Computed values

antifluorite Rb2S (Fm-3m), +2.4% biaxial strain in the (110) plane
functional: DFT-PBEsol
cell volume per atom: 38.5 Å^3/atom
measured: unstrained Rb2S (Fm-3m): volume = 37.31 Å³/atom (diffraction)

Hf3TaB8 (P6/mmm)
functional: PET-OMAD-S (machine-learned potential)
second-order elastic constant C44: 228.3 GPa
highest phonon frequency at q = 0 for the cell used in the calculation: 780.5 cm⁻¹
energy of mixing ΔE_mix (reference states: HfB2 and TaB2, both in space group P6/mmm): -14.12 meV per atom
ν_VRH: 0.156
longitudinal wave velocity of the polycrystalline aggregate: 6.580 km s⁻¹
transverse acoustic velocity v_T in polycrystalline form: 4.200 km s⁻¹

caesium auride (CsAu) (Pm-3m, no. 221)
functional: AM05
VRH shear modulus G: 9.19 GPa
modulus of elasticity (Hill average): 22.51 GPa
second-order elastic constant C11: 20.73 GPa
second-order elastic constant C12: 10.02 GPa
second-order elastic constant C44: 13.20 GPa

AgIn (P-6m2)
functional: DFT-PBE
ρ_0λ within the basal plane: 11.17 10⁻¹⁶ Ω m²
ρ_0λ along c: 11.56 10⁻¹⁶ Ω m²